DFT results

r²SCAN predicts that rhombohedral BiFeO3 (R3c) (-0.5% uniaxial strain along [0001]) has a volume of 12 Å³/atom. In experiments on unstrained BiFeO3 (R3c), the volume is 12.48 Å³/atom (diffraction). GGA-PBEsol gives rhombohedral Ge4P5N3 (R3) a density of 4.854 g/cm³, a mean distance to the nearest neighbour of 1.939 Å, a lattice constant a of 7.852 Å, a lattice constant c of 9.369 Å, a mean distance from N to its nearest neighbour of 1.725 Å and a mean distance from P to its nearest neighbour of 1.877 Å. PET-MAD-S 1.6 (machine-learned potential) gives monoclinic RbKN2F (C2/m) a bulk modulus of 24 GPa. GGA-PBEsol predicts that orthorhombic IrAsTe (Pca21) has a bulk modulus of 157 GPa. r²SCAN gives monoclinic ordered In0.25Ga0.75P (Pm) a volume of 22 Å³/atom. r²SCAN+D3(BJ) gives rhombohedral RbBrF2 (R-3m) (-0.75% biaxial strain in the (0001) plane) a static dielectric constant of 5. r²SCAN-L predicts that Zn2CdHgS3Se (Amm2) (+2.25% biaxial strain in the (100) plane, other dimensions held) has an energy relative to the unstrained cell of 9.475 meV/atom and a mean in-plane stress, positive in tension of 2.953 GPa. PET-OMat-S+D3(BJ) (machine-learned potential) gives tetragonal MgYNS (P4/mmm) a shear modulus (Hill average) of 80.49 GPa, a Young's modulus (Hill average) of 193.8 GPa, an elastic constant C11 of 271.2 GPa, an elastic constant C12 of 70.26 GPa, an elastic constant C13 of 33.58 GPa and an elastic constant C33 of 187.8 GPa.